* NiPtCo (space group P3m1, No. 156): PBEsol volume per atom 12.3 Å3/atom
* ZrHf2Se4S2, free-standing 2D crystal: PBE (remark: doubtful: it includes the strain energy of another functional's geometry) mixing energy relative to isostructural Hf2ZrSe6 and Hf2ZrS6 sheets -0.360 meV atom⁻¹
* PtSeTe (11-20) (space group P3m1, No. 156), 9.8 Å thin film: PBE E_vac − EF 4.68 eV
* chalcopyrite copper indium sulfide (110), 3.9 Å thin film: HSE06 calculated minimum direct band gap 2.298 eV [lab value: bulk CuInS2 (I-42d): band gap 1.53 eV (bulk)]
* Nb2TaC3 (space group P2/m, No. 10), neutral point defect Vac_{C} (site 2 of 4), 24-atom simulation cell: r2SCAN mean outward NN displacement Δr around the defect 0.058 angstrom, maximum displacement of a host atom from its unrelaxed position 0.076 angstrom
* PdAg2H4 (space group I4/mmm, No. 139): PBEsol volume per atom 10.3 Å3/atom
* NbTiO4 (100) (space group Cmmm, No. 65), 9.9 Å thin film: PBEsol N(E) within ~0.2 eV of EF 0.442 states/eV per atom
* Bi4Sb2Se3Te6 (space group Cm, No. 8), free-standing 2D crystal, 1-layer: PBE+D3(BJ) (remark: doubtful) ionization potential (IP) 5.14 eV
* Al6TiPt2 (space group C2/m, No. 12), point defect Zn_{Al} (4-fold site), site fraction 1/24: PBE N(E) within ~0.4 eV of EF 0.598 states/eV per atom
* chalcopyrite magnesium silicon nitride (110), 6.5 Å thin film: LDA calculated energy band gap 2.33 eV [lab value: bulk MgSiN2 (wurtzite-type superstructure, orthorhombic, Pna21): band gap 5.6 eV (powder, X-ray absorption and emission spectroscopy)]
* β-silicon nitride (0001) (space group P63/m, No. 176), 7.3 Å thin film: LDA ionization potential (IP) 6.19 eV
* zinc telluride (110), 12.9 Å thin film: PBEsol ionization potential (IP) 5.14 eV [lab value: ionisation energy 5.76 eV ((110) face)]